We ran PBE+D4 on the Va_Ga (q = 0) defect (site 1 of 2) in trigonal In3Ga2AlP6 (space group P3m1) (vs. pure elements, 36 atoms/cell) (remark: doubtful: it includes the strain energy of another functional's geometry) and found that its E_f is 4.6 eV.

We ran PBE on the Va_In (q = 0) defect (site 3 of 3) in trigonal ordered In0.5Al0.5N (space group P3m1) (vs. pure elements, 36 atoms/cell) and found that its E_f is 5.5 eV.

We ran r2SCAN on orthorhombic CdHg2Zn2Te5 (space group Imm2) and found that its mean separation ⟨d⟩ between mercury and its 4 closest neighbors is 2.836 angstrom.

We ran AM05 on the (001) monoclinic Al4GeO8 surface (space group C2/m) (slab thickness = 15.2 Å) and found that its computed bandgap energy is 1.8 eV.

When cubic Mo6IrNi (space group Pm-3) is calculated with SevenNet-0 (machine-learned potential), the cell volume per atom is 15 Å3/atom.

When the (001) monoclinic ordered Ge0.25Si0.75 surface (space group P2/m) (H-terminated 13.5 Å slab) is calculated with PBE, the conduction band minimum below the vacuum level is 3.7 eV.

When cubic CoNi3Si8 (space group Pm-3m) is calculated with PBEsol (remark: doubtful), the electronic density of states near the Fermi level (within about 0.4 eV) is 0.170 states/eV per atom.

When hexagonal NbS2 (space group P63/mmc) is calculated with LDA (VWN), the electronic density of states near the Fermi level (within about 0.2 eV) is 0.851 states/eV per atom.

When chalcopyrite CaGeN2 is calculated with PET-MAD-S 1.6 (machine-learned potential), the cell volume per atom is 13 Å3/atom.

We ran LDA on the (100) monoclinic ordered Zr0.5Ti0.5O2 surface (space group C2/m) (slab thickness = 12.1 Å) and found that its conduction band minimum below the vacuum level is 4.7 eV.

We ran PBEsol on the (11-20) hexagonal TaWN2 surface (space group P-6m2) (slab thickness = 5.8 Å) and found that its work function Φ is 4.5 eV.

We ran LDA on the Va_N (q = 0) defect (next to 4 Nb and 2 Ta) in orthorhombic ordered Ta0.5Nb0.5N (space group Pmma) (32-atom simulation cell) and found that its electronic density of states near the Fermi level (within about 0.4 eV) is 0.282 states/eV per atom.

We ran SevenNet-0 (machine-learned potential) on InGaAl2O6 (space group R3) and found that its VRH shear modulus G is 83.52 GPa, its VRH Young's modulus is 218.8 GPa, its highest Γ-point phonon frequency of the simulation cell is 654.9 cm⁻¹, its Voigt-Reuss-Hill Poisson ratio ν_VRH is 0.310, its longitudinal wave velocity of the polycrystalline aggregate is 7.426 km/s and its aggregate shear-wave velocity VS is 3.898 km/s.

We ran r2SCAN on the (11-20) surface of K2HCl (space group R-3m) (4.3 Å film) (remark: doubtful: it includes the strain energy of another functional's geometry) and found that its specific surface energy is 0.3 J/m².

We ran PBEsol on cubic Cu3TaSe4 (space group P-43m) and found that its unit-cell parameter a is 5.594 angstrom. Measurements on Cu3TaSe4 (P-43m) find a = 5.664 Å (powder).

When the (11-20) trigonal Cd2PCl surface (space group P3m1) (slab thickness = 4.3 Å) is calculated with HSE06, the computed bandgap energy is 2.8 eV.

We ran r2SCAN+SOC on monoclinic Ge3C (space group C2/m) and found that its electronic density of states near the Fermi level (within about 0.4 eV) is 0.058 states/eV per atom.

When a 2D sheet of monoclinic CdMnCl4 (space group P2/m) (thickness 1 layer) is calculated with LDA, the conduction band minimum below the vacuum level is 4.9 eV.

We ran PBE on the (10-10) trigonal Hf2ZrCN2 surface (space group P-3m1) (slab thickness = 5.6 Å) and found that its electronic density of states near the Fermi level (within about 0.2 eV) is 0.503 states/eV per atom.

When orthorhombic ordered PtGe0.5Si0.5 (space group Pmc21) is calculated with r2SCAN (remark: doubtful: it includes the strain energy of another functional's geometry), the E_form is -0.6 eV/atom.

We ran r2SCAN on the (100) monoclinic InAlO3 surface (space group C2/m) (slab thickness = 12.8 Å) (remark: doubtful: it includes the strain energy of another functional's geometry) and found that its specific surface energy is 0.6 J/m².

When the Sc_Ta defect in rhombohedral HfTaC2 (space group R-3m) (14.3% Sc substitution) is calculated with optB88-vdW, the electronic density of states near the Fermi level (within about 0.4 eV) is 0.234 states/eV per atom.

When the (11-20) rhombohedral ordered Sn0.25Ge0.75 surface (space group R3m) (H-terminated 6.4 Å slab) is calculated with r2SCAN, the computed bandgap energy is 1.2 eV.

When As substituting for Sn (next to 4 Sn) in Sn2Si (space group Imma) (1 in 20) is calculated with r2SCAN, the energy of substitution is 0.0 eV.

We ran r2SCAN on monoclinic In2AlGaO6 (space group Pm) (remark: doubtful) and found that its harmonic average of the effective mass of holes over crystal directions is 1.956 m0.

When B1 CdSe is calculated with PBE, the VRH shear modulus G is 27.23 GPa, the VRH Young's modulus is 71.11 GPa, the elastic stiffness constant C11 is 103.5 GPa, the elastic stiffness constant C12 is 39.84 GPa, the elastic stiffness constant C44 is 24.53 GPa and the Voigt-Reuss-Hill Poisson ratio ν_VRH is 0.306. Experiment gives CdSe (P63mc) a shear modulus of 15.3 GPa, a Young's modulus of 50 GPa and a Poisson's ratio of 0.38 (polycrystal, 295 K, from pulse-echo speeds of sound).

We ran Vashishta (force field) on α-quartz SiO2 and found that its cell volume per atom is 13 Å3/atom. Experimentally, it has a volume of 12.57 Å³/atom (diffraction).

We ran PBE0@PBE on the (100) surface of Cd2ZnS3 (space group C2) (18.0 Å film) and found that its computed bandgap energy is 3.3 eV.

When the (100) orthorhombic TiMn2Sn surface (space group Ama2) (slab thickness = 8.8 Å) is calculated with PW91 (remark: doubtful), the electronic density of states near the Fermi level (within about 0.2 eV) is 1.008 states/eV per atom, the spin polarization ratio near the Fermi energy is -14.69 % and the maximum atom-resolved spin moment is 2.799 μB.

We ran PBE+U on rhombohedral BiFeO3 (space group R3c) and found that its maximum atom-resolved spin moment is 4.181 μB. Experiment gives it an ordered moment of 3.7 μB (perovskite, for Fe, neutron diffraction).

When theta-TaN (space group P-6m2) is calculated with r2SCAN, the cell volume per atom is 11 Å3/atom. Measurements on TaN (P-6m2) find a volume of 10.78 Å³/atom (diffraction).

When the (100) tetragonal MnFeNi2 surface (space group I-4m2) (slab thickness = 5.2 Å) is calculated with PBEsol (remark: not the ground state), the magnetic moment is 1.9 μ_B/atom.